DFT results

Experiment gives undoped In3GaAs4 (alloy, F-43m) a band gap of 0.57 eV (13 K, photoluminescence).
Q: What does HSE06 give for a P dopant on an As site (site 4 of 4) in In3GaAs4 (space group #6) (1 out of 16)?
A: The calculated maximum bandgap in the neighbourhood of the Fermi energy is 0.476 eV and the calculated energy gap between occupied and unoccupied states is 0.476 eV.

Q: What does HSE06 give for the (100) surface of NbWMo4 (space group Cmm2) (9.5 Å film)?
A: The density of states within about 0.2 eV of the Fermi energy is 0.625 states/eV per atom.

Q: What does rigid-ion Morse (force field) give for the (010) surface of Mg2SiO4 (space group #70) (t_film = 4.7 Å)?
A: The γ_surf is 0.94 J m-2.

Q: What does r2SCAN+SOC give for Sc3Pt2In (space group #123)?
A: The density of states within about 0.2 eV of the Fermi energy is 0.579 states/eV per atom.

Task: estimate the r2SCAN result for a (010) film of CsRbTlBi (about 9 Å thick (on the ordered crystal's own axes), with K for the outermost Rb).
Answer: E_vac − E_VBM 2.11 eV

Task: estimate the r2SCAN result for CdZnSeTe (space group Cc).
Answer: mean atomic volume 28.5 A^3/atom

Q: What does r2SCAN+rVV10+SOC give for HfPd2Cu (space group #123) (remark: doubtful: it includes the strain energy of another functional's geometry)?
A: The formation energy from the elements is -0.57 eV atom⁻¹.

Q: What does HSE06 give for the (110) surface of Sc4O (space group #64) (t_film = 11.2 Å) (remark: doubtful: it includes the strain energy of another functional's geometry)?
A: The γ_surf is 1.47 J m-2.